{"compound": "GeTeF6", "space_group": "R-3", "system": "at 10 GPa", "method": "PBEsol", "calculated VBM–CBM gap [eV]": 2.16}
{"compound": "CuAlTe2", "space_group": "I-42d", "method": "HSE06", "a-axis length [Å]": 6.073, "c [Å]": 12.02, "mass per unit volume [g/cm3]": 5.181, "mean nearest-neighbour distance [Å]": 2.614, "minimum first-shell distance around Cu [Å]": 2.607, "longest Cu bond length in the first coordination shell [Å]": 2.607, "lab value": "a = 5.93 Å, density 5.5 g/cm³ (chalcopyrite)"}
{"compound": "CuPN2", "space_group": "I-42d", "method": "PBEsol", "θ_D from elastic constants [K]": 693.0}
{"compound": "Pt2SnSi", "space_group": "P21/m", "method": "MACE-MPA-0 (machine-learned potential)", "formation energy [eV per atom]": -0.60}
{"compound": "LaGaPBi", "space_group": "C222₁", "method": "WC", "remark": "doubtful: it includes the strain energy of another functional's geometry", "formation energy [eV per atom]": -0.67}
{"compound": "C₆H₈O₄", "space_group": "P1", "system": "external pressure of 2 GPa", "method": "TASK", "remark": "doubtful", "reciprocal of the direction-averaged inverse hole effective mass [m_0]": 3.906}
{"compound": "ordered Ga₀.₂₅Al₀.₇₅As₀.₂₅Sb₀.₇₅", "space_group": "P3m1", "system": "biaxially strained by +2% in the (101̄0) plane, cell otherwise fixed", "method": "LDA", "remark": "doubtful: the k-mesh, or the interpolation on it, may be too coarse", "D(E) averaged from about 0.2 eV below to about 0.2 eV above E_F [states/eV per atom]": 0.038}
{"compound": "ordered SrRhGe₀.₅Si₀.₅", "space_group": "P4mm", "system": "biaxial ε_∥ = -2%, (001) plane", "method": "HSE06", "D(E) averaged from about 0.2 eV below to about 0.2 eV above E_F [states/eV per atom]": 0.398}
{"compound": "Hf4InC2Sb", "space_group": "P-6m2", "system": "at 7.5 GPa", "method": "TPSS", "calculated VBM–CBM gap [eV]": 0.00}
{"compound": "SrAuZn₂Ga", "space_group": "I4mm", "method": "PBEsol", "remark": "without LO-TO splitting", "top zone-centre optical mode [cm-1]": 187}
{"compound": "SnS2", "space_group": "P-6m2", "method": "LDA", "strong optical absorption onset E_onset at 10 μm⁻¹ [eV]": 2.197, "reflectivity R(λ = 589 nm) [%]": 29.55, "589 nm refractive index": 3.331, "589 nm extinction coefficient": 0.393, "193 nm refractive index": 1.871, "193 nm extinction coefficient": 2.737, "lab value": "SnS2 (P-3m1): refractive index 2.85 (at 589 nm, middle principal value)"}
{"compound": "MgMnO₂", "space_group": "P2₁/m", "method": "rigid-ion Morse (force field)", "mean atomic volume [Å^3/atom]": 10.2}
{"compound": "Li4TiS4", "space_group": "I-42m", "method": "HSE06", "calculated VBM–CBM gap [eV]": 3.57}
{"compound": "Ni₂MoGe₂Si₄", "space_group": "C222", "method": "PBEsol", "D(E) averaged from about 0.2 eV below to about 0.2 eV above E_F [states/eV per atom]": 0.579}
{"compound": "ordered MgTe₀.₂Se₀.₈", "space_group": "Immm", "system": "biaxial ε_∥ = -1%, (100) plane", "method": "WC", "calculated direct band gap [eV]": 0.945}
{"compound": "IrSnS₄", "space_group": "P2/m", "method": "RPA@r2SCAN", "formation energy [eV per atom]": -0.50}
{"compound": "ordered Mg₀.₂₅Zn₀.₇₅Pt", "space_group": "I4/mmm", "system": "biaxial ε_∥ = -1.2%, (100) plane", "method": "r2SCAN", "c [Å]": 13.83, "mass per unit volume [g/cm3]": 14.52, "mean nearest-neighbour distance [Å]": 2.639, "minimum first-shell distance around Zn [Å]": 2.627, "longest Zn bond length in the first coordination shell [Å]": 2.877, "perpendicular strain ε_⊥ along the (100) normal [%]": 1.318}
{"compound": "ordered Zn₀.₆Hg₀.₄S₀.₈Te₀.₂", "space_group": "Imm2", "method": "HSE06", "calculated VBM–CBM gap [eV]": 0.64}
{"compound": "Ag₂CdGeTe₃Se", "space_group": "Cm", "method": "PBEsol", "mean atomic volume [Å^3/atom]": 29.7}
{"compound": "CsBiTe₂", "space_group": "R3m", "method": "TASK", "electron effective mass [m_0]": 0.22}
{"compound": "Cr₂VNb₂N₅", "space_group": "P1", "system": "ordered, space group Cm", "method": "MACE-MPA-0 (machine-learned potential)", "mean atomic volume [Å^3/atom]": 9.7}
{"compound": "BaLaAl₂O₆", "space_group": "P4/mmm", "method": "PBEsol", "formation energy [eV per atom]": -2.98}
{"compound": "BaSrHgGe", "space_group": "F4̄3m", "system": "lattice fixed to that of BaSrHgSn", "method": "BEEF-vdW", "incompressibility [GPa]": 19}
{"compound": "CH7In3O", "space_group": "P-1", "method": "MGGAC", "calculated VBM–CBM gap [eV]": 2.23}
{"compound": "ordered InFeS₀.₅Te₁.₅", "space_group": "P3m1", "method": "LDA", "D(E) averaged from about 0.2 eV below to about 0.2 eV above E_F [states/eV per atom]": 0.591, "near-E_F spin polarization [%]": -0.62, "maximum atom-resolved spin moment [Bohr magnetons]": 2.059}
{"compound": "Co₃NiGe₄", "space_group": "Pm", "method": "r2SCAN", "mean atomic volume [Å^3/atom]": 13.0}
{"compound": "TiNi3", "space_group": "Pmmn", "method": "r2SCAN", "D(E) averaged from about 0.2 eV below to about 0.2 eV above E_F [states/eV per atom]": 0.465, "total energy with respect to the P63/mmc structure [meV/atom]": 58.74}
{"compound": "C₅H₅FBrN", "space_group": "P2₁/m", "method": "rVV10", "lowest q = 0 optical phonon frequency ν_opt (minus sign if imaginary) [cm-1]": 39.92}
{"compound": "VSnO₄", "space_group": "Pmn2₁", "method": "PBEsol", "remark": "without LO-TO splitting", "top zone-centre optical mode [cm-1]": 724}
{"compound": "germanium-III", "system": "biaxial ε_∥ = -1.5%, (100) plane", "method": "r2SCAN", "strong optical absorption onset E_onset at 10 μm⁻¹ [eV]": 1.400, "reflectivity R(λ = 589 nm) [%]": 58.99, "589 nm refractive index": 6.361, "589 nm extinction coefficient": 2.804, "193 nm refractive index": 0.906, "193 nm extinction coefficient": 2.544, "lab value": "unstrained Ge (Fd-3m): refractive index 4.1016 (at 2058.1 nm, 300 K)"}
{"compound": "AuSi₄Sb₂", "space_group": "C2/m", "system": "biaxial ε_∥ = +2%, (001) plane", "method": "LDA", "D(E) averaged from about 0.2 eV below to about 0.2 eV above E_F [states/eV per atom]": 0.413, "total energy per atom referenced to zero strain [meV/atom]": 8.153, "half-trace of the in-plane stress tensor (compression negative) [GPa]": 2.926}
{"compound": "SrMg₂Zn₆", "space_group": "Immm", "method": "MACE-MPA-0 (machine-learned potential)", "incompressibility [GPa]": 37}